Calculated properties

Within DFT (PBEsol), CaAlSnH (P3m1) is found to have an E_f of -0.41 eV/atom.
intermetallic ScRhPt2 (P4/mmm) was studied in TM, where its N(E) within ~0.2 eV of EF equals 0.799 states/eV per atom and its ⟨vF⟩ equals 4.324 10⁵ m/s.
Cd2TiSe2S2 (Fmm2) was studied in DFT (PBEsol) (remark: without LO-TO splitting), where its ω_max(Γ) equals 417 1/cm.
Within r2SCAN meta-GGA, PbSi3 (lead silicide) (Fmm2) is found to have a computed bandgap energy of 0.00 eV.
Within PET-MAD-S 1.6 (machine-learned potential), intermetallic AgCuIn (I4mm) ((100) biaxial strain, ε = -4.5%) is found to have an average volume per atom of 16.7 Å^3/atom.
In4GaN5 (R-3m) was studied in DFT (PBEsol) (remark: doubtful: the gap is so narrow that the bands may be inverted), where its hole effective mass mh* harmonically averaged over directions equals 0.603 mₑ.
Within DFT (PBEsol), Cs4AuCuAs2 (cesium gold copper arsenide) (C2/m) (uniaxial [100] strain of +1.5%, laterally clamped) (remark: doubtful) is found to have a static dielectric constant of 14.3.
Within HSE06 hybrid DFT, Sc3InN4 (scandium indium nitride) (P-43m) is found to have an enthalpy of mixing ΔH_mix from the F-43m end members InN and ScN of -4.852 meV/atom.
Within r2SCAN meta-GGA, LaYTl2S4 (lanthanum yttrium thallium sulfide) (P2/m) is found to have an average volume per atom of 27.8 Å^3/atom.
W3Ta (Pm-3n) was studied in DFT (PBEsol), where its average volume per atom equals 16.5 Å^3/atom.
Within MEAM (force field), Co3NiMn4 (Im-3m) is found to have an average volume per atom of 11.4 Å^3/atom.
K2CdO2 (potassium cadmium oxide) (I4/mmm) was studied in HSE06 hybrid DFT, where its computed direct band gap equals 2.978 eV.
Mg3SSe2 (Immm) (+2% biaxial strain in the (001) plane) was studied in DFT (PBEsol) (remark: without LO-TO splitting), where its ω_max(Γ) equals 255 1/cm.
HgMg5S3Se3 (P3m1) was studied in PET-OMat-S+D3(BJ) (machine-learned potential), where its average volume per atom equals 24.6 Å^3/atom.
TiMo2Pt (F-43m) was studied in r2SCAN meta-GGA, where its N(E) within ~0.2 eV of EF equals 1.373 states/eV per atom, its ⟨vF⟩ equals 2.542 10⁵ m/s, its orientationally averaged unscreened plasma frequency equals 4.692 eV and its direction-averaged ρλ equals 6.999 10⁻¹⁶ Ω m².
Within AM05, NaYLuF7 (Amm2) is found to have an electron effective mass of 0.62 mₑ.
WVN (P2/m) was studied in PET-OMAD-S (machine-learned potential), where its min. optical phonon freq. at Γ (imag. as negative) equals 126.8 1/cm.
In the lab, unstrained InP (F-43m) shows a volume of 25.27 Å³/atom (diffraction). Within WC, wurtzite InP (+0.75% uniaxial deformation along [1-100]) is found to have an average volume per atom of 25.4 Å^3/atom.
Within DFT (PBEsol), intermetallic MgPt6Ga (P4/mmm) is found to have an E_f of -0.51 eV/atom.
intermetallic AgCu5 (P-62m) was studied in BEEF-vdW, where its average volume per atom equals 13.4 Å^3/atom.
Zn2TiSnO6 (R3) was studied in DFT (PBEsol), where its mean clamped-ion dielectric constant equals 5.440, its static refractive index n(0) averaged over directions equals 2.332 and its extraordinary minus ordinary refractive index equals -0.190.
Within rev-vdW-DF2, MoSeTe (R3m) is found to have a bulk modulus B of 44 GPa.
Measurements on RuGa2 (Fddd) find a hole mobility of 129 cm²/(V s) (polycrystal, 95% dense, 1.1e+18 carriers per cm³, 300 K, Hall mobility, Hall effect). Within PBEsol on HSE06 bands + spin-orbit coupling, RuGa2 (Fddd) (+0.75% biaxial strain in the (001) plane) is found to have a spherically averaged electron mobility μn (300 K) of 12.84 cm² V⁻¹ s⁻¹, a 300 K electron mobility averaged within the strain plane of 10.87 cm² V⁻¹ s⁻¹, a 300 K electron mobility, perpendicular to the plane of strain of 16.77 cm² V⁻¹ s⁻¹, a p-type carrier mobility at 300 K (orientational average) of 639.5 cm² V⁻¹ s⁻¹, a μh (strain-plane average, 300 K) of 649.3 cm² V⁻¹ s⁻¹ and a μp normal to the strained plane at 300 K of 619.8 cm² V⁻¹ s⁻¹.
SbCrF6 (R-3) was studied in r2SCAN meta-GGA, where its electron effective mass equals 1.02 mₑ.